Calculated properties

At the GFN1-xTB (tight binding) level, Ge₄C (Imma) shows a lowest Γ-point phonon frequency excluding acoustic modes (imaginary reported as negative) of -852.6 cm-1.
According to DFT (PBEsol), MgZnO2 (P3m1) (+3% biaxial strain in the (11-20) plane, other dimensions held) has a low-frequency dielectric constant of 8.5.
According to HSE06@PBE, Al₃PAs₂ (I-4m2) has a calculated VBM–CBM gap of 2.11 eV.
At the DFT (LDA) level, stannite Cu₂HgSiTe₄ (I-42m) shows a mean atomic volume of 26.6 Å³ per atom.
According to DFT (PBEsol), CoNi₃Si₄ (Pm) has a minimum first-shell distance around Ni of 2.251 angstrom and a distance from nickel to the furthest atom in its first coordination sphere of 2.686 angstrom.
According to DFT (PBE), PbSrTi2O6 (P4mm) (on the lattice of BaSrTi2O6) (remark: without LO-TO splitting) has a highest phonon wavenumber at q = 0 (without LO–TO splitting) of 778 cm-1.
According to GW (G0W0 from PBE), hexagonal YAlO3 (P63/mmc) (+4.5% biaxial strain in the (11-20) plane) has a calculated VBM–CBM gap of 5.03 eV.
According to PET-MAD-S 1.6 (machine-learned potential), TiRu₂Cu (P4/mmm) (remark: without LO-TO splitting) has a highest phonon wavenumber at q = 0 (without LO–TO splitting) of 242 cm-1.
At the PET-OMat-S (machine-learned potential) level, FePd₃Co₃Al (P-4m2) shows a lowest Γ-point phonon frequency excluding acoustic modes (imaginary reported as negative) of 95.51 cm-1.
At the DFT (PBEsol) level, Ca2TiMoO6 (P4/mmm) shows a formation energy of -2.82 eV atom⁻¹.
According to vdW-DF, HfSiO₄ (Cmmm) has a mean atomic volume of 10.6 Å³ per atom. Measurements on HfSiO4 (I41/amd) find a volume of 10.73 Å³/atom (diffraction).
According to hybrid DFT (HSE06), SnSi₅ (P3m1) has a calculated VBM–CBM gap of 0.58 eV.
At the PBE+D3(BJ) level, Si₂CGe (P-4m2) shows an electronic density of states near the Fermi level (within about 0.2 eV) of 0.203 states/eV per atom.
According to DFT (r2SCAN), orthorhombic MoB has a mean atomic volume of 10.3 Å³ per atom. Measurements on MoB (I41/amd) find a volume of 10.23 Å³/atom (diffraction).
At the DFT (r2SCAN) level, B2 CuZr (+2% biaxial strain parallel to (111)) (remark: doubtful: the average over energy may be far from the value at the Fermi level itself, and can even change the other way) shows an electronic density of states near the Fermi level (within about 0.2 eV) of 1.400 states/eV per atom.
At the PET-MAD-S 1.6 (machine-learned potential) level, ordered PbS₀.₅Te₀.₅ (P4/mmm) shows a formation energy of -0.53 eV atom⁻¹.
At the PET-OMat-S (machine-learned potential) level, Ni₃In₂Sb₂ (Cm) (-1.5% biaxial strain parallel to (010)) shows a mean atomic volume of 17.9 Å³ per atom.
At the DFT (PBE) level, K₂VPO₆ (Fm-3m) (9 GPa) shows a mean atomic volume of 9.7 Å³ per atom. Measurements on K2VPO6 (P21/c) at ambient pressure find a volume of 16.20 Å³/atom (296 K, diffraction).
According to DFT (PBE), TlInSeTe (Ima2) has a hole eff. mass (directional harmonic avg.) of 0.334 mₑ.
According to rev-vdW-DF2, Mg₂CdSnO₄ (Pmm2) has a calculated minimum direct energy gap of 1.357 eV.
According to PET-OMat-S (machine-learned potential), Cd₄MnS₅ (R3m) (-1% biaxial strain parallel to (0001)) has a strain energy of 1.503 meV/atom and a direction-averaged in-plane stress σ_ip (positive for tension) of -0.954 GPa.
According to MACE-MPA-0 (machine-learned potential), Sr₂ZrRuO₆ (I4/m) (uniaxial strain ∥ [001]: +2%) has a strain energy of 3.658 meV/atom and a uniaxial tensile stress (negative in compression) of 4.290 GPa.
According to B3LYP, Bi₄Sb₂Te₉ (C2/m) (uniaxial strain ∥ [010]: -1.5%) has a calculated VBM–CBM gap of 0.74 eV.
According to DFT (PBE), ZnSnN₂ (P3m1) has a unit cell dimension a of 3.424 angstrom, a unit-cell parameter c of 5.544 angstrom, a calculated density of 6.256 g/cm^3 and an average nearest-neighbor distance of 2.066 angstrom.